* Mg$_{2}$Cd$_{3}$S$_{3}$Te$_{2}$ (R3m): PET-OMat-S+D3(BJ) (machine-learned potential) volume per atom 28 Å³ per atom
* TaNb$_{3}$Mo$_{4}$ (Pmmm): r²SCAN+SOC volume per atom 17 Å³ per atom
* chalcopyrite InGaP$_{2}$: DFT (LDA) volume per atom 22 Å³ per atom
* W$_{2}$TiC$_{2}$Si (Cm): DFT-PBEsol volume per atom 12 Å³ per atom
* SrAl$_{2}$C$_{2}$ (P$\bar{3}$m1), (0001) biaxial strain, ε = +1.6%: DFT-PBEsol volume per atom 14 Å³ per atom
* Rb$_{2}$NiO$_{2}$ (I4/mmm): DFT-r2SCAN volume per atom 23 Å³ per atom; vs experiment: volume = 22.82 Å³/atom (diffraction)
* Ru$_{2}$NiAl$_{3}$ (P4/mmm): DFT-HSE06 volume per atom 13 Å³ per atom
* AlNb$_{2}$Ru$_{3}$ (P4/mmm): HSEsol volume per atom 14 Å³ per atom
* silver aluminate (AgAlO$_{2}$) (I$\bar{4}$2d): DFT-r2SCAN volume per atom 13 Å³ per atom; vs experiment: AgAlO2 (P63/mmc): volume = 11.09 Å³/atom (diffraction)
* dicalcium cuprate (Ca$_{2}$CuO$_{3}$) (Immm), (100) biaxial strain, ε = +2%: vdW-DF-cx volume per atom 13 Å³ per atom; vs experiment: unstrained Ca2CuO3 (Immm): volume = 12.56 Å³/atom (diffraction)
* LiMgZn3Al (R3m): DFT-r2SCAN volume per atom 16 Å³ per atom
* K$_{2}$GaF$_{5}$ (P4/mmm): DFT (LDA) volume per atom 15 Å³ per atom